Formula, Symmetry, Case, Functional, Result, experimental value
VCo₂Ga intermetallic, "Pm-3m, no. 221", -, BEEF-vdW, density of states within about 0.4 eV of the Fermi level 0.825 states/eV per atom; spin polarisation near the Fermi level 46.11 %; largest spin moment on one atom 0.846 μB, -
yttrium palladium bismuth phosphide Y₂Pd₁₂BiP, "I4/mmm, no. 139", -, r2SCAN, density 10.50 g/cm³; mean distance to the nearest neighbour 2.670 Å; lattice constant a 7.981 Å; lattice constant c 8.416 Å; mean distance from the P site to its 12 nearest neighbours 2.783 Å, -
MgGeTe₂, "P4/mmm, no. 123", -, r2SCAN, lattice constant a 4.223 Å; lattice constant c 5.926 Å; density 5.533 g/cm³; mean distance to the nearest neighbour 2.963 Å, -
manganese aluminum oxide Mn₇Al₂O₆, "C2/m, no. 12", -, PET-OMat-S (machine-learned potential), bulk modulus 56 GPa, -
MnFe₄Co₄Ni intermetallic, "P4mm, no. 99", +1.5% uniaxial strain parallel to [110], PBEsol, lattice constant a 2.460 Å; lattice constant c 17.47 Å; density 9.002 g/cm³; mean distance to the nearest neighbour 2.436 Å; shortest distance from Ni to its first shell of neighbours 2.453 Å; longest distance from Ni to its first shell of neighbours 2.509 Å, -
InSbSiTe₄, -, "atomically thin sheet, lattice parameters set to InSbGeTe₄ values", vdW-DF, calculated band gap 0.28 eV, -
Ti₂Re₂S₇Te, "Pm, no. 6", -, HSE06+D3(BJ), calculated band gap 0.00 eV, -
hafnium iron germanide HfFe₆Ge₆, "P6/mmm, no. 191", -0.8% isotropic strain within the (10-10) plane, AM05, density of states within about 0.4 eV of the Fermi level 1.009 states/eV per atom; spin polarisation near the Fermi level -40.28 %; largest spin moment on one atom 1.317 μB, "HfFe6Ge6 (P6/mmm): ordered moment = 1.9 μB (for Fe, at a low temperature, by neutron diffraction, on a powder)"
LaLuAl2O6, P-3m1, -, HSE06, calculated smallest direct gap 5.419 eV; median energy of the optical transitions 11.65 eV, -
wurtzite-stannite Cu₂ZnSnS₄, -, under 8 GPa pressure, HSE06, onset of strong absorption (10 per μm) 3.326 eV; reflectance at 589 nm 21.21 %; refractive index at 589 nm 2.697; extinction coefficient at 589 nm 0.158; refractive index at 193 nm 2.610; extinction coefficient at 193 nm 1.367, "Cu2ZnSnS4 (I-4) at ambient pressure: refractive index = 1.912 (at 193.7 nm, 300 K, spectroscopic ellipsometry)"
ordered HgS₀.₂₅Se₀.₇₅, "Pmm2, no. 25", -, PET-OMat-S+D3(BJ) (machine-learned potential), lowest optical phonon at the zone centre (negative if imaginary) 16.00 cm⁻¹, -
barium calcium hafnium sulfide Ba₃CaHf₂S₈, "P-3m1, no. 164", -, HSE06, electron effective mass 0.44 electron masses, -